Calculated properties

Task: estimate the GGA-PBEsol result for SnMgKRbTe4 (I222).
Answer: energy of formation -0.73 eV per atom

Task: estimate the HSE result for Al2Sr3As4 (C2/c).
Answer: energy of formation -1.12 eV per atom

Task: estimate the HSE12s+SOC result for a (100)-oriented surface of MgCa2AsSb (Cmc21) (8.8 Å thick).
Answer: calculated smallest direct gap 1.057 eV

Task: estimate the BEEF-vdW result for a Ni atom occupying a Zn lattice site (site 1 of 3) in InZn4Pt3Sr2 (C222) (1 out of 12).
Answer: density of states within about 0.4 eV of the Fermi level 0.456 states/eV per atom

Task: estimate the GGA-PBEsol result for a (001)-oriented surface of SnNi2Ce2 (Immm) (3.9 Å thick).
Answer: work function 2.35 eV

Task: estimate the HSE result for a (11-20)-oriented surface of ZrHfN2 (P63/mmc) (7.9 Å thick) (remark: doubtful: it includes the strain energy of another functional's geometry).
Answer: surface energy 2.73 J/m²

Q: What does r2SCAN0 give for Zn substituting for Al in CuAlCl4 (I-4) (1 in 5)?
A: The calculated widest gap near the Fermi level is 4.423 eV, the calculated gap between filled and empty levels is 0.668 eV, the net spin moment of the cell is 1 μB and the largest spin moment on one atom is 0.208 μB.
In the lab, undoped CuAlCl4 (P-42c) shows an optical gap of 4.39 eV (powder, diffuse reflectance).

Q: What does HSE give for a Zn atom occupying an Al lattice site (next to 4 Co and 4 Ti) in Al4Co2TaTi (P4mm) (x_Zn = 25%)?
A: The density of states within about 0.4 eV of the Fermi level is 0.456 states/eV per atom.

Task: estimate the rev-vdW-DF2 result for Sc6GeSe2S3 (C2/m).
Answer: density of states within about 0.4 eV of the Fermi level 0.464 states/eV per atom

Q: What does GGA-PBEsol give for the (110) surface of Co3GaAl2 (P4/mmm) (8.0 Å film)?
A: The density of states within about 0.2 eV of the Fermi level is 0.766 states/eV per atom.

Q: What does rVV10 give for a Te atom occupying a Br lattice site in PdSe6Br2 (P-1) (1 out of 6)?
A: The calculated widest gap near the Fermi level is 0.201 eV and the calculated gap between filled and empty levels is 0.000 eV.

Q: What does HSE12s give for the (11-20) surface of Ti3MoC3N (R3m) (7.6 Å film)?
A: The calculated band gap is 0.00 eV.

Q: What does SCAN0 give for SnCdSe2 (R3m)?
A: The calculated band gap is 1.65 eV.

Task: estimate the GFN1-xTB (tight binding) result for In4P3As (I212121).
Answer: shear modulus (Hill average) 22.62 GPa, Young's modulus (Hill average) 60.65 GPa, Poisson's ratio (Hill average) 0.341 and Vickers hardness (empirical estimate) 3.416 GPa

Task: estimate the r²SCAN result for a S atom occupying a Se lattice site (2-fold site) in a sheet of GaSe2 (1 out of 48).
Answer: calculated widest gap near the Fermi level 1.043 eV and calculated gap between filled and empty levels 1.043 eV

Task: estimate the r2SCAN+rVV10 result for an ultrathin sheet of CoTeI (C2/m) (thickness of 2 layers).
Answer: calculated band gap 0.76 eV

Q: What does r2SCAN+SOC give for Ti3TaNb2GeSi2 (Amm2) (remark: doubtful: it includes the strain energy of another functional's geometry)?
A: The energy of mixing from Ti3Nb3GeSi2 and Ti3Ta3GeSi2 in the P-62m structure is 0.254 meV/atom.

Q: What does optB88-vdW give for the (110) surface of MgCuP (F-43m) (8.2 Å film)?
A: The electron affinity is 3.20 eV.

Q: What does OFR2 give for RuSr2LiO6 (Fm-3m)?
A: The density of states within about 0.4 eV of the Fermi level is 0.488 states/eV per atom.

Q: What does GGA-PBEsol give for Rb substituting for Ba in BaCaO2 (Pnma) (1 in 8)?
A: The substitution energy is 3.88 eV.

Q: What does MGGAC give for an Au atom occupying a Rh lattice site in RhIr9Mn2 (P4/mmm) (1 out of 4) (remark: doubtful)?
A: The density of states within about 0.4 eV of the Fermi level is 1.010 states/eV per atom, the spin polarisation near the Fermi level is 30.29 %, the net spin moment of the cell is 20.05 μB and the largest spin moment on one atom is 3.587 μB.

Task: estimate the GGA-PBEsol result for cubic Gd2O3.
Answer: largest spin moment on one atom 6.854 μB

Q: What does GGA-PBEsol give for a (100)-oriented surface of Cu3Ni8 (C2/m) (7.5 Å thick)?
A: The mean distance to the nearest neighbour is 2.399 Å, the distance between the film's outermost nuclei is 7.046 Å and the shortest distance between two atoms is 2.373 Å.

Q: What does GGA-PBEsol give for LiMgPdSn-type CoFeMnSi (remark: doubtful)?
A: The energy of mixing from Mn2CoSi and Fe2CoSi in the F-43m structure is -23.95 meV/atom.

Q: What does r²SCAN give for an In atom occupying a Zn lattice site in ZnAg4 (C2/m) (1 out of 7)?
A: The substitution energy is -0.02 eV.

Q: What does LDA give for TiZrSe4 (P2/m)?
A: The density of states within about 0.4 eV of the Fermi level is 0.293 states/eV per atom.

Q: What does LDA give for Ru4Mn2SbAs (P4/mmm)?
A: The density of states within about 0.4 eV of the Fermi level is 0.681 states/eV per atom, the spin polarisation near the Fermi level is 61.00 %, the largest spin moment on one atom is 3.329 μB, the magnetocrystalline anisotropy (positive for an easy axis) is 0.099 meV/atom, the magnetocrystalline anisotropy per volume (positive for an easy axis) is 1.141 MJ/m³ and the orbital moment of the most magnetic element is 0.048 μB.

Q: What does r²SCAN give for a Re atom occupying a Mn lattice site in Ag3MnSe4 (I-42m) (1 out of 4)?
A: The substitution energy is 0.49 eV.

Q: What does PBEsol+D3 give for a neutral In vacancy (next to 1 As, 2 P and 1 Sb) in In8P6AsSb (Amm2) (32-atom cell) (remark: doubtful)?
A: The net spin moment of the cell is 0.214 μB and the largest spin moment on one atom is 0.038 μB.

Q: What does r²SCAN give for a (100)-oriented surface of InPS2Se2 (C2) (8.8 Å thick)?
A: The electron affinity is 4.25 eV.

Task: estimate the MACE-MPA-0 (machine-learned potential) result for RhCs4O4 (I4/m) (remark: not the ground state; without LO-TO splitting).
Answer: top optical phonon 585 cm⁻¹

Task: estimate the PET-OMAD-S (machine-learned potential) result for PtPd4Cu4 (I4/mmm).
Answer: energy of formation -0.08 eV per atom